First-principles data

LaTeO (I4/mmm, #139) was studied in r²SCAN, where its volume per atom equals 25.5 Å³ per atom. Within r2SCAN+SOC, Hf2ZrRh (P4/mmm, #123) (+1.6% uniaxial strain parallel to [110]) is found to have a density of electronic states g(E) within roughly 0.2 eV on either side of the Fermi level of 0.885 states/eV per atom, an average Fermi velocity of 3.430 10⁵ m/s, an E_strain of 2.123 meV atom⁻¹ and a uniaxial stress σ (positive in tension) of 2.079 GPa. Within N12, rock-salt TaC (Fm-3m) (-0.8% biaxial strain in the (110) plane) is found to have a density of electronic states g(E) within roughly 0.2 eV on either side of the Fermi level of 0.300 states/eV per atom, an average Fermi velocity of 9.730 10⁵ m/s, a polarization-averaged intraband plasma energy of 8.457 eV, a ⟨ρλ⟩ (orientational average) of 6.817 10⁻¹⁶ Ω m², an E_strain of 3.197 meV atom⁻¹ and a half-trace of the in-plane stress tensor (compression negative) of -5.863 GPa. When unstrained TaC (Fm-3m) is measured, the plasma energy is 7.9 eV (fit to optical phase data). Within PBEsol, VRu2 (Immm, #71) is found to have a compression modulus of 291 GPa. Sr2CdH6 (Fm-3m, #225) (at the lattice parameters of Ba2CdH6) was studied in r²SCAN, where its lowest Γ-point phonon frequency excluding acoustic modes (imaginary reported as negative) equals -474.2 1/cm, its average electronic part of the relative permittivity equals 4.625, its n_avg (long-wavelength limit, mean over directions) equals 2.151 and its linear birefringence (e-ray index minus o-ray index) equals 0.000. Within vdW-DF-cx, LiZrIrSi (F-43m, #216) is found to have a lowest Γ-point phonon frequency excluding acoustic modes (imaginary reported as negative) of 193.5 1/cm. iron digermanide (FeGe2) (I4/mcm, #140) (-2.4% uniaxial strain parallel to [001]) was studied in HSE06, where its density of electronic states g(E) within roughly 0.2 eV on either side of the Fermi level equals 0.242 states/eV per atom, its degree of spin polarisation around EF equals 46.22 % and its largest single-site spin moment (m_max) equals 2.618 μ_B. As measured, unstrained FeGe2 (I4/mcm) has an ordered moment of 1.2 μB (for Fe). Nb2HfC3 (Immm, #71) (at the lattice parameters of Nb2TiC3) was studied in HSE06, where its density of electronic states g(E) within roughly 0.2 eV on either side of the Fermi level equals 0.237 states/eV per atom.